DFT results

Q: What does PBEsol give for HfWCSi [R3m] (at 5 GPa)?
A: The average volume per atom is 13.7 Å3/atom.

Task: estimate the MACE-MPA-0 (machine-learned potential) result for β-B₂O₃ [Cmc2₁].
Answer: average volume per atom 7.6 Å3/atom
Experiment gives B2O3 (P3121) a volume of 9.05 Å³/atom (diffraction).

Task: estimate the r2SCAN+rVV10 result for VAs [I41md].
Answer: average volume per atom 14.9 Å3/atom

Task: estimate the HSE06 result for ramsdellite TiO₂ [Pnma] (+3% uniaxial strain along [010]).
Answer: average volume per atom 11.5 Å3/atom
When unstrained TiO2 (Pnma) is measured, the volume is 11.43 Å³/atom (diffraction).

Task: estimate the PET-OMAD-S (machine-learned potential) result for Ru₃Zr₃Si₂Ge [P6̄2c].
Answer: average volume per atom 15.7 Å3/atom

Q: What does r2SCAN give for B2 CsBr?
A: The average volume per atom is 40.5 Å3/atom.

Task: estimate the r2SCAN+rVV10 result for PbPt₅P [P4/mmm] (-2.4% biaxial strain in the (110) plane).
Answer: average volume per atom 15.8 Å3/atom

Q: What does PBEsol give for ZnCdSeTe [Pmm2]?
A: The average volume per atom is 27.8 Å3/atom.

Q: What does r2SCAN give for AuHf₄C₂As [P6̄m2]?
A: The average volume per atom is 16.0 Å3/atom.

Q: What does PBEsol give for AgHg2ScSe2S2 [P1]?
A: The average volume per atom is 25.7 Å3/atom.

Task: estimate the HSE06 result for CrTi₂CN₂ [Fmm2] (at 12 GPa).
Answer: average volume per atom 9.0 Å3/atom

Q: What does MACE-MPA-0 (machine-learned potential) give for InGa5P2Sb4 [P3m1] (at 1 GPa)?
A: The average volume per atom is 27.3 Å3/atom.

Q: What does MACE-MPA-0 (machine-learned potential) give for CaSrSi₄O₁₀ [P1] (remark: doubtful)?
A: The average volume per atom is 10.7 Å3/atom.

Task: estimate the HSE06 result for VInCaF₆ [P312] (+2% uniaxial strain along [0001]).
Answer: average volume per atom 18.6 Å3/atom

Q: What does HSE06 give for Sn₄Ag₂Pd [C2/m]?
A: The average volume per atom is 22.4 Å3/atom.

Task: estimate the PBEsol result for Al₃Ga₃As₄Sb₂ [P3m1].
Answer: average volume per atom 24.9 Å3/atom